HSE06 run on Ca16Si14BAsN32 (space group P2, #3) finished: calculated band gap = 5.10 eV
HSE06 run on copper(II) thiocyanate (Cu(SCN)2) (space group P-1, #2) finished: calculated band gap = 2.23 eV [experiment: band gap = 1.3 eV (triclinic chain structure, powder, diffuse reflectance)]
HSE06 run on KSbO2 (space group Pbcm, #57) finished: calculated band gap = 3.66 eV
HSE06 run on SrMgBiH (space group P4/nmm, #129) finished: calculated band gap = 0.89 eV